## Al$_{2}$Co$_{3}$O$_{8}$ in R$\bar{3}$m, rhombohedral
r2SCAN results
formation energy per atom: -1.9 eV per atom

## Al$_{2}$PdLi in Fm$\bar{3}$m, cubic
r2SCAN results
formation energy per atom: -0.7 eV per atom

## Cd$_{2}$GeSiP$_{4}$ in I$\bar{4}$, tetragonal
r2SCAN results
hydrogenic donor binding energy: 25.4 meV
donor Bohr radius: 22.0 angstrom
static permittivity ε$_{s}$ in the screened Coulomb potential of a point charge: 12.7

## ScZn$_{4}$Te$_{6}$ (001) in C2/m, monoclinic
r2SCAN+rVV10 results
E$_{vac}$ − E$_{F}$: 6.3 eV

## ScGe2 in Cmcm
PBEsol results
formation energy per atom: -0.7 eV per atom

## NdThGeTaO$_{8}$ in I$\bar{4}$, tetragonal
HSE06 results
remark: 4f levels left out
calculated band gap E$_{g}$: 5.9 eV

## Sc2Ta3Ge4 in Pnma
r2SCAN results
mean formation energy of a set of vacancies: 2.21 eV

## Mg4In4SiTe12 in I-4
r2SCAN+rVV10 results
shear modulus G: 14 GPa
E-modulus: 37 GPa

## Ni$_{6}$Ge$_{6}$P (010) in Pmn2$_{1}$, orthorhombic, NM calculation
r2SCAN results
E$_{vac}$ − E$_{F}$: 5.2 eV

## KNaTiO$_{4}$ in Cc, monoclinic
HSE06 results
calculated minimum vertical gap between the valence and conduction bands: 4.89 eV
crystallographic density D$_{x}$: 3.05 g/cm³
formation energy ΔE$_{cp}$ relative to the most competing phases: 77 meV/atom

## RbAu5 in P6/mmm
r2SCAN results
shear modulus G: 28 GPa
E-modulus: 76 GPa

## Co5Al3Ge2 in R-3m
r2SCAN results
maximum local magnetic moment: 0.77 Bohr magnetons
saturation magnetic polarisation J$_{s}$: 0.31 T
magnitude of the spin polarization at the Fermi level: 40 %
energetic preference for ferromagnetism over the lowest-lying alternative ordering: 29 meV per magnetic atom

## GaBi$_{3}$S$_{6}$ in P2$_{1}$/m, monoclinic
r2SCAN+rVV10 results
net magnetic moment μ: 0.0 Bohr magnetons per atom

## GdKI$_{4}$ in P2/m, monoclinic
an estimate of Ce³⁺'s light (PBEsol ΔSCF and a learned potential's force constants, scaled to measurement) results
estimated photon energy of 5d → 4f emission from trivalent cerium: 2.94 eV

## W$_{2}$HfB$_{4}$ in Immm, orthorhombic
r2SCAN results
net magnetic moment μ: 0.0 Bohr magnetons per atom

## Co$_{4}$CsGe$_{3}$ in P4/mmm, tetragonal
r2SCAN+rVV10 results
formation energy per atom: 0.1 eV per atom

## SrBaCs$_{2}$I$_{6}$ in P2$_{1}$/c, monoclinic
PBEsol, at the ground state's structure results
estimated depth of the Ce³⁺ 5d level below the conduction band edge: 1.77 eV

## MoSn$_{4}$Ti$_{15}$O$_{40}$ in P1, triclinic
r2SCANh results
formation energy per atom: -3.0 eV per atom

## ZrBeTe in Cmcm, orthorhombic
r2SCAN+rVV10 results
net magnetic moment μ: 0.0 Bohr magnetons per atom

## NbTl$_{3}$O$_{4}$ in Pmn2$_{1}$, orthorhombic
HSE06 results
formation energy per atom: -1.6 eV per atom

## Ba2Pt in P-3m1, face: (0 0 1)
r2SCAN+rVV10 results
surface energy weighted by Wulff facet area fractions: 0.41 J/m^2
fraction of the Wulff shape covered by the predominant {hkl} family: 36 %
flatness of the Wulff polyhedron: 1.74
elongation of the equilibrium crystal shape: 1
equilibrium morphology sphericity: 0.88
formation energy E$_{f}$ of 5 nm NPs: -0.510 eV per atom

## α-gadolinium(III) sulfide
r2SCAN results
shear modulus G: 43 GPa
E-modulus: 110 GPa

## Cs2PbHf2O6 in P21
r2SCAN results
K$_{0}$: 60 GPa

## MnP-type zirconium monotelluride
r2SCAN results
volume per atom: 25 Å³ per atom
experimental value: volume = 24.20 Å³/atom (293 K, diffraction)

## Bi$_{3}$RuMg$_{4}$Na$_{4}$ (100) in P$\bar{1}$, triclinic
r2SCAN results
remark: on (100), next to Ru
energy barrier for dissociating gaseous CH$_{4}$ on the surface (r²SCAN): 0.14 eV
r2SCAN activation energy for dissociation of adsorbed CH$_{4}$: 0.23 eV
E$_{TS}$(CH$_{4}$ dissociation, r²SCAN): 0.14 eV

## Sn$_{2}$Ru$_{8}$Fe$_{2}$Ti$_{5}$Si$_{3}$ in Cm, monoclinic
r2SCAN+rVV10 results
net magnetic moment μ: 0.0 Bohr magnetons per atom

## Mg$_{17}$Si$_{12}$ (411) in I$\bar{4}$3m, cubic
r2SCAN results
remark: perhaps lowered by a distortion
surface energy γ: 0.5 J/m^2

## In$_{5}$SbAs$_{4}$ in I$\bar{4}$, tetragonal
HSE06 results
calculated band gap E$_{g}$: 0.3 eV

## Ba$_{6}$Ga$_{12}$O$_{25}$ in C2, monoclinic
r2SCAN results
hole self-trapping energy: 1.43 eV
self-trapped hole (STH) level above E$_{v}$: 2.97 eV

## CmBO$_{3}$ in R$\bar{3}$c, rhombohedral
r2SCAN results
shear modulus G: 46 GPa
E-modulus: 123 GPa

## IrSnCl$_{5}$ (10$\bar{2}$) in P2$_{1}$, monoclinic
r2SCAN results
surface energy γ: 0.0 J/m^2

## GaHgO$_{2}$ in C2/m, monoclinic
r2SCAN results
crystallographic density D$_{x}$: 8.95 g/cm³
cohesive energy per atom: 3.50 eV per atom
DOS at the Fermi level: 0.035 per eV per atom